Calculated properties

When vanadium platinum silicide (V₃PtSi₄) (space group Pm, no. 6) is calculated with GGA-PBE, the DOS within ~0.2 eV of E_F is 0.851 states/eV per atom, the spin polarisation in the vicinity of the Fermi level is 8.14 % and the maximum site-projected spin moment is 0.486 μB.
We ran AM05 on strontium lead titanium sulfide (SrPbTi₂S₆) (space group P4/mmm, no. 123) (at 2 GPa) and found that its DOS within ~0.2 eV of E_F is 0.301 states/eV per atom.
When platinum palladium silicide (PtPd₅Si₃) (space group Amm2, no. 38) is calculated with GGA-PBE, the DOS within ~0.2 eV of E_F is 0.206 states/eV per atom.
When fcc Co is calculated with GGA-PBEsol, the DOS within ~0.2 eV of E_F is 1.137 states/eV per atom, the average band velocity magnitude at E_F is 3.766 10⁵ m/s, the spin polarisation in the vicinity of the Fermi level is -73.07 %, the C11 is 327.1 GPa, the C12 is 196.0 GPa and the C44 is 160.2 GPa. Measurements on it find a C11 of 225 GPa (298 K), a C12 of 160 GPa (298 K) and a C44 of 92 GPa (298 K).
When 1T-PtSe2 (space group P-3m1) is calculated with PBE+D3(BJ), the DOS within ~0.2 eV of E_F is 0.243 states/eV per atom.
We ran GGA-PBE on manganese zinc germanide (Mn₆ZnGe) (space group P4/mmm, no. 123) (remark: not the ground state) and found that its DOS within ~0.2 eV of E_F is 1.205 states/eV per atom, its spin polarisation in the vicinity of the Fermi level is 35.69 % and its maximum site-projected spin moment is 2.044 μB.
When Fe2SeS (space group P-6m2) (on the lattice of Ti2SeS) is calculated with GGA-PBE, the DOS within ~0.2 eV of E_F is 1.132 states/eV per atom, the average band velocity magnitude at E_F is 2.220 10⁵ m/s, the spin polarisation in the vicinity of the Fermi level is -30.06 % and the maximum site-projected spin moment is 2.952 μB.
When tantalum hafnium silicide (TaHfSi) (space group P3₂12, no. 153) is calculated with AM05, the DOS within ~0.2 eV of E_F is 0.676 states/eV per atom.
When RuCoNi2 (space group F-43m) is calculated with revPBE, the DOS within ~0.2 eV of E_F is 1.372 states/eV per atom, the average band velocity magnitude at E_F is 1.858 10⁵ m/s, the spin polarisation in the vicinity of the Fermi level is -13.70 % and the maximum site-projected spin moment is 1.903 μB.
When intermetallic HfPdAl (space group F4̄3m, no. 216) (with the lattice vectors of HfAuAl) is calculated with WC, the DOS within ~0.2 eV of E_F is 1.779 states/eV per atom and the average band velocity magnitude at E_F is 1.523 10⁵ m/s.
We ran WC on TaIr3 (space group Pm-3m) (on the lattice of FeIr3) and found that its DOS within ~0.2 eV of E_F is 0.331 states/eV per atom and its average band velocity magnitude at E_F is 6.575 10⁵ m/s.
We ran GGA-PBEsol on tin oxide (Sn₆O) (space group P3̄1m, no. 162) (at 4 GPa) and found that its DOS within ~0.2 eV of E_F is 0.543 states/eV per atom.
We ran AM05 on vanadium niobium carbide (VNbC₂) (space group P6̄m2, no. 187) (biaxial ε_∥ = -3%, (0001) plane) and found that its DOS within ~0.2 eV of E_F is 0.928 states/eV per atom, its average band velocity magnitude at E_F is 2.759 10⁵ m/s and its maximum site-projected spin moment is 0.001 μB.
When InBPSb (space group Pmm2, no. 25) is calculated with GGA-PBEsol, the DOS within ~0.2 eV of E_F is 0.436 states/eV per atom and the average band velocity magnitude at E_F is 6.943 10⁵ m/s.
When CrMnSTe (space group P3m1, no. 156) is calculated with GGA-PBEsol, the DOS within ~0.2 eV of E_F is 0.546 states/eV per atom, the average band velocity magnitude at E_F is 2.651 10⁵ m/s, the spin polarisation in the vicinity of the Fermi level is -63.03 % and the maximum site-projected spin moment is 3.489 μB.
When 1T-WS2 (space group P-3m1) is calculated with GFN1-xTB (tight binding), the DOS within ~0.2 eV of E_F is 0.382 states/eV per atom, the average band velocity magnitude at E_F is 4.399 10⁵ m/s, the arithmetic mean of the Voigt and Reuss shear moduli is 39.75 GPa, the Young's modulus (Voigt–Reuss–Hill average) is 98.19 GPa, the relative energy E_rel (reference: R3m structure) is 263.4 meV per atom and the VRH Poisson's ratio is 0.235. Experimentally, WS2 (P63/mmc) has a Young's modulus of 302.4 GPa (monolayer).